Crystal	Space group	System	measured	Functional	Volume [Å³ per atom]
cinnabar-type HgO	-	-	HgO (Imm2): volume 16.13 Å³/atom (diffraction)	MACE-MPA-0+D3(BJ) (machine-learned potential)	16.8
SnSi3O8	Cmmm, #65	-	-	PET-OMat-S (machine-learned potential)	9.1
AgVO2F2	P2_1/m, #11	-	-	PBE+U	14.0
WMo3N4	C2/m, #12	-1.5% [010] uniaxial strain	-	r²SCAN	10.0
Pd5AuSn2	Amm2, #38	-	-	GGA-PBE	17.0
InAlO3	R32	-3% biaxial strain in the (0001) plane	-	GGA-PBEsol	10.2
Ti	Fm-3m	-	Ti (P63/mmc): volume 17.66 Å³/atom (diffraction)	SCAN	17.2
SnAl2HfO6	P4/mmm	at 6 GPa	-	GGA-PBE	10.1
smithsonite (ZnCO3)	R-3c	-	volume 9.39 Å³/atom (diffraction)	LDA	9.0
In2AsSb	P3m1, #156	-	-	PET-OMat-S (machine-learned potential)	33.1
HfGeTiSiO8	I-4m2	at 10 GPa	-	PET-MAD-S 1.6 (machine-learned potential)	10.3
delta′-NbN	P6_3/mmc, #194	+2% [0001] uniaxial strain	unstrained NbN (P63/mmc): volume 10.55 Å³/atom (diffraction)	GGA-PBEsol	10.5